First-principles data

Formula; Space group; expt.; Method; Remark; E_form [eV/atom]
Pb2HfTiO6; Amm2, no. 38; -; r2SCAN+rVV10; doubtful: it includes the strain energy of another functional's geometry; -2.77
BAl2P2As; Imm2, no. 44; -; r2SCAN; -; -0.45
safflorite (CoAs2); Pnnm, no. 58; formation enthalpy -22 kcal/mol (marcasite, 298 K); PBE; -; -0.26
Ge2Ga2O5; P-3m1, no. 164; -; r2SCAN; doubtful: it includes the strain energy of another functional's geometry; -1.25
ordered Ge0.75Si0.25; P3m1, no. 156; -; LAK; -; 0.04
ordered Ge0.5Sn0.5O; P4mm, no. 99; -; rev-vdW-DF2; -; -1.33
SnC3O8; C2/m, no. 12; -; PBEsol; doubtful: it includes the strain energy of another functional's geometry; 0.13
MgZn2; C2/c; MgZn2 (P63/mmc): formation enthalpy -32.7 kJ/mol, or -0.113 eV/atom (298 K, tin solution calorimetry); revTPSS; doubtful: it includes the strain energy of another functional's geometry; -0.01